First-principles data

formula & symmetry & case & method & remark & result & measured \\
\hline
Ba2Pt3CuSn4 & P-4m2 & +3% uniaxial strain along [001] & r2SCAN meta-GGA & - & lattice constant a 4.703 Å; lattice constant c 11.00 Å; density 9.549 g/cm³; mean distance to the nearest neighbour 2.889 Å; shortest distance from Sn to its first shell of neighbours 2.698 Å; longest distance from Sn to its first shell of neighbours 2.785 Å & - \\
tetragonal Ca3Hf2Te7 & I4/mmm & - & BLYP & - & density of states within about 0.4 eV of the Fermi level 0.248 states/eV per atom & - \\
triclinic CGe4SiSn4 & P1 & at 1 GPa & GFN1-xTB (tight binding) & - & volume 22.8 Å³/atom & - \\
rhombohedral InO6SbSc2 & R3 & - & r2SCAN meta-GGA & - & hole mass (harmonic mean over directions) 2.621 m_e; shear modulus (Hill average) 60.17 GPa; Young's modulus (Hill average) 157.7 GPa; elastic constant C11 253.9 GPa; elastic constant C12 138.2 GPa & - \\
monoclinic C2H4N2O2 & P21/c & at 1.5 GPa & PET-OMAD-S+D3(BJ) (machine-learned potential) & - & volume 7.8 Å³/atom & C2H4N2O2 (P21/c) at ambient pressure: volume = 8.97 Å³/atom (100 K, diffraction) \\
CdAs2 & I4122 & - & r2SCAN meta-GGA & doubtful & hole mass (harmonic mean over directions) 0.209 m_e & hole mass = 0.094 m_e (tetragonal, single crystal, longitudinal, cyclotron resonance) \\
tetragonal AuBr4Cl2CuRb2 & I4/mmm & - & HLE17 & - & mean electron effective mass 0.61 m_e & - \\
trigonal Cd2Hg3S6Zn & P3m1 & - & HSE06 hybrid DFT & - & theoretical smallest direct gap 1.150 eV; hole mass (harmonic mean over directions) 0.338 m_e & - \\